crystal, symmetry, system, functional, remark, result, lab value
scandium(III) sulfide (Sc2S3), "R-3, rhombohedral", at 2 GPa, r²SCAN+D3(BJ), -, lowest zone-center optical phonon frequency (negative if imaginary) 131.7 cm⁻¹; mean electronic dielectric constant ε∞ 7.213; mean long-wavelength refractive index 2.686; birefringence n∥ − n⊥ relative to the optic axis -0.118, -
Ta-Co compound Ta2Co, "I4/mcm, tetragonal", -1% biaxial strain in the (110) plane, PBEsol+DMFT, -, largest paramagnetic-state d-shell local moment at long times 0.070 μ_B; maximum equal-time d-shell moment 1.433 μ_B; quasiparticle mass enhancement 1/Z 1.077, -
SnZn4Te2Se3, Cm, -, PET-OMAD-S (machine-learned potential), without LO-TO splitting, highest-frequency Γ mode without LO–TO splitting 226 cm⁻¹, -
Ag2ScGaSe2Te2, "C2, monoclinic", -, r2SCAN meta-GGA, -, calculated energy band gap 1.28 eV, -
HfTaZrSi6, P2, on the lattice of HfTaVSi6, r2SCAN meta-GGA, -, electron-phonon coupling strength λ 0.254; electron MFP at 300 K 17.20 nm, -
ordered In0.5Ga0.25Al0.25P, "Pm, monoclinic", -, r2SCAN meta-GGA, -, average volume per atom 23.0 Å³/atom, -
Pd-Ag compound PdAg2, "P-3m1, trigonal", -, revTPSS, doubtful, avg. Fermi velocity vF 7.754 10⁵ m/s, -
Sc-Hf-Li compound Sc2HfLi, "P4/mmm, tetragonal", -, WC, -, DOS within ~0.2 eV of EF 1.230 states/eV per atom; avg. Fermi velocity vF 2.060 10⁵ m/s, -
Al2Se3, Cc, -2% biaxial strain in the (001) plane, r2SCAN meta-GGA, -, average volume per atom 24.5 Å³/atom, unstrained Al2Se3 (Cc): volume = 24.63 Å³/atom (diffraction)
CsGeF3, R3c, -, optB88-vdW, -, reciprocal of the direction-averaged inverse hole effective mass 1.400 mₑ, -
lanthanum copper silicide LaCuSi, "P6_3/mmc, hexagonal", -4.5% uniaxial strain along [11-20], PET-OMat-S (machine-learned potential), -, lowest zone-center optical phonon frequency (negative if imaginary) 73.49 cm⁻¹, -
NaAlSe2, C2, -1.2% uniaxial strain along [010], RS-DDH, -, calculated minimum vertical band gap 5.079 eV, -
Li2ScO2F, P-3m1, -, HSE06+BSE, -, binding energy E_bind of the lowest momentum-direct exciton 1.221 eV; EX (lowest bright state) 5.348 eV; 589 nm refractive index with excitonic contributions included 1.891, -
corundum-type gallium oxide, -, -2.4% biaxial strain in the (10-10) plane, BLYP, -, total energy per atom referenced to zero strain 11.54 meV atom⁻¹; mean in-plane stress σ∥ (positive = tensile) -7.565 GPa, -
sodium strontium lanthanum bromide NaSrLaBr6, "P3, trigonal", -, HSE06 hybrid DFT, doubtful, reciprocal of the direction-averaged inverse hole effective mass 1.997 mₑ, -
BeHgZnSe3, Imm2, -, MS0, -, formation energy -0.56 eV per atom, -
Lu-Al-Sn compound LuAlSn, "P-6m2, hexagonal", -, HSE06 hybrid DFT, -, DOS within ~0.2 eV of EF 0.508 states/eV per atom; C11 83.13 GPa; C12 89.15 GPa; C13 32.14 GPa; C33 147.8 GPa; C44 57.37 GPa, -
BaPtInSn2, Imm2, -1.6% biaxial strain in the (001) plane, HSE06 hybrid DFT, -, DOS within ~0.2 eV of EF 0.332 states/eV per atom; total energy per atom referenced to zero strain 3.620 meV atom⁻¹; mean in-plane stress σ∥ (positive = tensile) -1.413 GPa, -
IrPS, Pmn21, -, PET-OMat-S+D3(BJ) (machine-learned potential), -, average volume per atom 15.4 Å³/atom, -
potassium silver selenide KAgSe, "P4/nmm, tetragonal", -, HSE06 hybrid DFT, -, formation energy -0.78 eV per atom, -
iridium germanide IrGe2, "Pnnm, orthorhombic", -, GAM, -, average volume per atom 17.9 Å³/atom, -
potassium lanthanum telluride KLaTe2, "R-3m, rhombohedral", -, DFT (PBEsol), -, unit cell dimension a 4.645 angstrom; lattice constant c 24.20 angstrom; density ρ 4.774 g/cm3; mean NN distance 3.284 angstrom, "a = 4.66, c = 24.41 Å"
Cu2CdSiSeTe3, "Cm, monoclinic", -2% uniaxial strain along [100], HSE06 hybrid DFT, -, distance from selenium to the furthest atom in its first coordination sphere 2.692 angstrom; avg. transverse strain εT 0.613 %, -
1T-hafnium diselenide, -, -1.5% uniaxial strain along [11-20], PET-MAD-S 1.6+D3(BJ) (machine-learned potential), -, direction-averaged lattice contribution to the thermal conductivity at 300 K 6.087 W m⁻¹ K⁻¹; phonon thermal conductivity κph in the plane normal to c at 300 K 8.364 W m⁻¹ K⁻¹; c-axis phonon thermal conductivity κph at T = 300 K 1.533 W m⁻¹ K⁻¹; mean κ_lat of the monoisotopic crystal at T = 300 K 6.139 W m⁻¹ K⁻¹, -
YNbS4, I41/a, -, r2SCAN meta-GGA, -, formation energy -1.50 eV per atom, -
calcium lead fluoride Ca3PbF8, "Pm-3m, cubic", "+1.6% biaxial strain in the (001) plane, other dimensions held", DFT (PBEsol), -, calculated minimum vertical band gap 5.486 eV, -
ordered Hf0.5Ti0.5TaGe, "I4mm, tetragonal", -, DFT (PBEsol), -, DOS within ~0.4 eV of EF 0.546 states/eV per atom, -
hafnium zinc silicide HfZn2Si, "P4/mmm, tetragonal", -, HSE06 hybrid DFT, -, C13 68.11 GPa; C33 171.4 GPa; C44 70.99 GPa; Poisson's ratio (Hill) 0.245; isotropic aggregate VP 4.862 km s⁻¹; isotropic aggregate VS 2.825 km s⁻¹, -
alpha-molybdenum trioxide, "Pnma, orthorhombic", -, r²SCAN+rVV10, -, lowest zone-center optical phonon frequency (negative if imaginary) 50.53 cm⁻¹, -
HfTi2PtAu2Al3, Amm2, -, r2SCAN meta-GGA, -, density ρ 10.26 g/cm3; mean NN distance 2.595 angstrom; unit cell dimension a 4.015 angstrom; unit-cell parameter b 11.54 angstrom; lattice constant c 6.599 angstrom; mean Pt-site bond distance (CN = 9) 2.634 angstrom, -
V-Ni compound V2Ni3, "I4/mmm, tetragonal", -, r2SCAN meta-GGA, -, density ρ 8.151 g/cm3; mean NN distance 2.491 angstrom; unit cell dimension a 2.497 angstrom; lattice constant c 18.16 angstrom; mean Ni-site bond distance (CN = 12) 2.516 angstrom, -
GeIn2S2Te2, R3m, on the lattice of SnIn2S2Te2, rVV10, -, mean NN distance 2.821 angstrom; mean Ge-site bond distance (CN = 6) 3.032 angstrom, -